LDA run on VZrPt₂S₈ (P3m1), at 1 GPa finished: net spin moment = 0.1 Bohr magnetons per atom
PBEsol run on Co₂Pt (Cmcm), uniaxial ε_[100] = -3.6%, ε_⊥ = 0 finished: net spin moment = 1.3 Bohr magnetons per atom
PBEsol run on Heusler Co2MnGa (Fm-3m) finished: net spin moment = 1.0 Bohr magnetons per atom; vs lab value: saturation moment per atom 1.035 μB (5 K, magnetometry)
PBEsol run on Hf₂ZrFe₄Ge₄ (Immm) finished: net spin moment = 0.5 Bohr magnetons per atom
PBEsol run on Fe4Co6Pd5Pt (P-1) finished: net spin moment = 1.5 Bohr magnetons per atom
HSE12s run on MnNi₅ (P6̄2m), under biaxial strain of -2.25% in the (0001) plane, other dimensions fixed finished: net spin moment = 1.5 Bohr magnetons per atom
MGGAC run on UCoP₂ (P4/nmm), +1% [001] uniaxial strain finished: net spin moment = 0.6 Bohr magnetons per atom
rVV10 run on HfVSn₂S₈ (P3m1), spins antiparallel between neighbouring (0001) planes finished: net spin moment = 0.0 Bohr magnetons per atom
rSCAN run on KNaMnH₆ (F4̄3m) finished: net spin moment = 0.3 Bohr magnetons per atom
vdW-DF run on MnFe₂Pd₂Ni₇ (Pmm2), (001) plane strained biaxially by -3% finished: net spin moment = 1.2 Bohr magnetons per atom
BEEF-vdW run on SrCoPdO₆ (P3̄1m) (remark: doubtful: a missing or small moment may come from starting with too little spin, or none) finished: net spin moment = 0.2 Bohr magnetons per atom
PBEsol run on HfZrMoTiO₈ (P222) finished: net spin moment = 0.2 Bohr magnetons per atom
LDA run on CoNi (P4/nmm) finished: net spin moment = 1.1 Bohr magnetons per atom; vs lab value: CoNi (Fm-3m): saturation moment per atom 1.2 μB (extrapolated to 0 K and infinite field, magnetic induction)
r2SCAN run on UTi2O6 (C2/m) finished: net spin moment = 0.2 Bohr magnetons per atom
PBEsol+SOC run on MgIrF6 (R-3) finished: net spin moment = 0.0 Bohr magnetons per atom
PBEsol run on Fe8InGaAl6 (Fmmm), spins ferromagnetic finished: net spin moment = 0.4 Bohr magnetons per atom